First-principles data

antifluorite Mg2Ge (space group Fm-3m) / GW (G0W0 from PBE) / calculated bandgap energy 0.53 eV; vs expt.: band gap 0.57 eV (0 K, indirect)
1T-NbS2 (space group P-3m1), uniaxial [0001] strain of -1% / r²SCAN+D3(BJ) / calculated bandgap energy 0.00 eV; vs expt.: unstrained NbS2 (2H, P63/mmc): band gap 0 eV (a metal, no gap)
Pb4MgSSe4 (space group I4/m), under biaxial strain of -1% in the (001) plane / LDA / calculated bandgap energy 0.69 eV
C4Br2F6Te (space group C2/c), at 1.5 GPa / HSE06+D3 / calculated bandgap energy 3.51 eV
Al5CuIrTa (space group P3m1) / r2SCAN / calculated bandgap energy 0.00 eV
AgCaCl6 (space group R-3m) / HSE06 / calculated bandgap energy 0.00 eV
ilmenite AgSbO3 / HSE06 / calculated bandgap energy 1.75 eV; vs expt.: optical gap 2.5 eV (at room temperature, by spectroscopic ellipsometry, on a pressed pellet)
Ag3In (space group I4/mmm), -0.8% uniaxial strain along [001] / BLYP / calculated bandgap energy 0.00 eV
SnCuNi2 (space group Fm-3m), uniaxial [110] strain of +1% / HSE03 / calculated bandgap energy 0.00 eV
Lu3NbO7 (space group Pnma) / HSE06 / calculated bandgap energy 4.42 eV; vs expt.: Lu3NbO7 (alloy, Fm-3m): band gap 3.8 eV (absorption edge in optical transmission)
Al3Sc4N7 (space group R3m) / r2SCAN / calculated bandgap energy 0.70 eV
La2SbSe (space group Fd-3m) / optB88-vdW / calculated bandgap energy 0.00 eV
Bi2Sr3O4Te2 (space group R-3m) / HISS+SOC / calculated bandgap energy 0.64 eV
LaAuZnSb2 (space group P3m1) / HSE06 / calculated bandgap energy 0.20 eV
MnPd8 (space group I4/mmm), treated as non-magnetic / r2SCAN / calculated bandgap energy 0.00 eV
WMoCa6O12 (space group R-3), uniaxial [11-20] strain of +2% / PBEsol / calculated bandgap energy 2.78 eV